Q: What does DFT (PBE) give for BiRbTe2 (space group P63/mmc)?
A: The average volume per atom is 40.4 Å³/atom.

Task: estimate the DFT-LDA result for ordered Ga0.5Al0.5P (space group Cm).
Answer: average volume per atom 19.8 Å³/atom

Task: estimate the r2SCAN meta-GGA result for SnPbSi (space group P3m1).
Answer: average volume per atom 32.0 Å³/atom

Task: estimate the DFT (PBE) result for Zn3SnTe4 (space group P4/mmm) (pressurized to 1 GPa).
Answer: average volume per atom 25.8 Å³/atom

Task: estimate the PET-MAD-S 1.6 (machine-learned potential) result for AlGaAsSb (space group P3m1) (+3.6% [1-100] uniaxial strain).
Answer: average volume per atom 26.7 Å³/atom

Q: What does PET-OMat-S (machine-learned potential) give for HfSn2 (space group P6222)?
A: The average volume per atom is 22.8 Å³/atom.

Q: What does PBE+D3(BJ) give for ordered SnS1.5Se0.5 (space group P3m1) (pressurized to 1.5 GPa)?
A: The average volume per atom is 21.6 Å³/atom.

Task: estimate the DFT (PBEsol) result for NbNaO3 (space group R3m) (+1.6% [0001] uniaxial strain).
Answer: average volume per atom 12.4 Å³/atom
Measurements on unstrained NbNaO3 (Pbcm) find a volume of 11.88 Å³/atom (diffraction).

Task: estimate the DFT (PBEsol) result for TiAl2PbO6 (space group I-42m) (pressurized to 20 GPa).
Answer: average volume per atom 9.1 Å³/atom

Q: What does MACE-MPA-0 (machine-learned potential) give for Sn6Mn6Mg (space group P6/mmm) (biaxially strained by -1.5% in the (0001) plane)?
A: The average volume per atom is 17.8 Å³/atom.

Task: estimate the DFT (PBE) result for Mo4NbTi (space group P2/m).
Answer: average volume per atom 16.1 Å³/atom

Task: estimate the PBE+D3 result for cubic vacancy-ordered double perovskite SnRb2I6.
Answer: average volume per atom 45.5 Å³/atom
When SnRb2I6 (Fm-3m) is measured, the volume is 43.36 Å³/atom (diffraction).

Task: estimate the DFT (PBE) result for FeSi-type RuSi (space group P213).
Answer: average volume per atom 13.3 Å³/atom

Task: estimate the r2SCAN meta-GGA result for La2O2Se (space group P-3m1) (biaxially strained by +0.5% in the (10-10) plane).
Answer: average volume per atom 20.9 Å³/atom
As measured, unstrained La2O2Se (P-3m1) has a volume of 20.44 Å³/atom (diffraction).

Q: What does DFT (PBEsol) give for Ti2HfSiO8 (space group Pmmm)?
A: The average volume per atom is 10.3 Å³/atom.

Task: estimate the PET-OMAD-S (machine-learned potential) result for ordered GaP0.5As0.5 (space group Pmn21).
Answer: average volume per atom 21.3 Å³/atom

Q: What does DFT (PBEsol) give for ZnPbAsI (space group Pmm2)?
A: The average volume per atom is 33.3 Å³/atom.

Task: estimate the PET-OMat-S (machine-learned potential) result for Nb4VN5 (space group P-6m2) (-1% biaxial strain in the (0001) plane).
Answer: average volume per atom 10.5 Å³/atom

Q: What does DFT-LDA give for rhombohedral AlLaO3?
A: The average volume per atom is 10.5 Å³/atom.
In the lab, AlLaO3 (R-3c) shows a volume of 10.85 Å³/atom (diffraction).

Q: What does rigid-ion Morse (force field) give for Mg4GeSiO8 (space group P3m1) (biaxially strained by +0.75% in the (10-10) plane)?
A: The average volume per atom is 11.2 Å³/atom.

Q: What does DFT (PBEsol) give for YScAlN3 (space group P3m1)?
A: The average volume per atom is 11.2 Å³/atom.

Task: estimate the DFT (PBEsol) result for ordered Ta0.4Nb0.6As (space group C2/m).
Answer: average volume per atom 18.5 Å³/atom

Q: What does r2SCAN meta-GGA give for NaGaTe2 (space group I4/mcm) (at 1 GPa)?
A: The average volume per atom is 28.0 Å³/atom.

Task: estimate the rVV10 result for GeBiSbSe4 (space group R3m).
Answer: average volume per atom 27.8 Å³/atom

Q: What does DFT (PBE) give for wurtzite MgO (space group P63mc) (biaxially strained by -1% in the (10-10) plane)?
A: The average volume per atom is 12.0 Å³/atom.
In the lab, unstrained MgO (Fm-3m) shows a volume of 9.34 Å³/atom (diffraction).

Task: estimate the DFT (PBE) result for CuNiZr (space group P-62m).
Answer: average volume per atom 15.1 Å³/atom

Q: What does DFT (PBEsol) give for OsNbNa2O6 (space group R-3)?
A: The average volume per atom is 11.6 Å³/atom.

Task: estimate the DFT (PBE) result for InP (space group P63mc) (pressurized to 10 GPa).
Answer: average volume per atom 23.3 Å³/atom
Experiment gives InP (F-43m) at ambient pressure a volume of 25.41 Å³/atom (diffraction).

Task: estimate the DFT-LDA result for In2NP (space group P-6m2).
Answer: average volume per atom 23.2 Å³/atom

Q: What does DFT (PBE) give for GaAl3O6 (space group R-3) (+2% uniaxial strain along [11-20])?
A: The average volume per atom is 9.2 Å³/atom.

Q: What does DFT (PBEsol) give for K2NiF4-type RuBa2O4 (space group I4/mmm) (+2% [100] uniaxial strain)?
A: The average volume per atom is 14.9 Å³/atom.

Task: estimate the PET-OMat-S (machine-learned potential) result for Cu3ZrO4 (space group P2/m) (pressurized to 1.5 GPa).
Answer: average volume per atom 12.8 Å³/atom